Calculations on CaZn2P2 [P-3m1] (-1% uniaxial strain along [0001]) with PBEsol (remark: without LO-TO splitting) yield a top zone-centre optical mode of 302 cm-1.
With LDA, we obtain for CaCl2 [Fm-3m] (remark: without LO-TO splitting) a top zone-centre optical mode of 206 cm-1.
Calculations on zinc-blende cadmium telluride [F-43m, #216] (P = 2 GPa) with PBEsol (remark: without LO-TO splitting) yield a top zone-centre optical mode of 153 cm-1. Measurements on CdTe (F-43m) at ambient pressure find a highest zone-centre phonon of 141 cm⁻¹ (Raman scattering).
With r2SCAN, we obtain for gray tin (tin) (remark: without LO-TO splitting) a top zone-centre optical mode of 189 cm-1. In the lab, Sn (diamond cubic (alpha-Sn), Fd-3m) shows a highest zone-centre phonon of 198 cm⁻¹ (film, 300 K, Raman spectroscopy).
With PET-OMAD-S (machine-learned potential), we obtain for SrZnSbF [P4/nmm] (remark: without LO-TO splitting) a top zone-centre optical mode of 254 cm-1.
Calculations on hexagonal NbCu [P63/mmc, #194] with vdW-DF2 (remark: without LO-TO splitting) yield a top zone-centre optical mode of 291 cm-1.
With PBE, we obtain for cubic HfNiGe [F-43m, #216] (remark: without LO-TO splitting) a top zone-centre optical mode of 240 cm-1.
With PBEsol, we obtain for hexagonal close-packed silver (initial structure: hcp) (remark: without LO-TO splitting) a top zone-centre optical mode of 178 cm-1.